Calculated properties

crystal, space group, functional, plasma energy of the free electrons [eV], measured
Hf₆Ni₁₆Ge₇, Fm-3m, "r2SCAN, from the optical spectrum", 2.20, -
Zr₅Al₄, P6₃/mcm, "r2SCAN, from the optical spectrum", 2.82, -
monoclinic tantalum ditelluride, C2/m, "r2SCAN, from the optical spectrum", 2.37, "plasma energy = 2.83 eV (in the basal plane, 300 K, ab-plane reflectance)"
Nb₂Te, C2/m, "r2SCAN, from the optical spectrum", 2.25, -
ErFe₂Al, P6₃/mmc, "r2SCAN, from the optical spectrum", 1.72, -
Ti₂CdC, P6₃/mmc, "r2SCAN, from the optical spectrum", 4.18, -
Nb₅Se₂, I4/mmm, "r2SCAN, from the optical spectrum", 4.07, -
CoHf₆N₄, Cmcm, "r2SCAN, from the optical spectrum", 3.39, -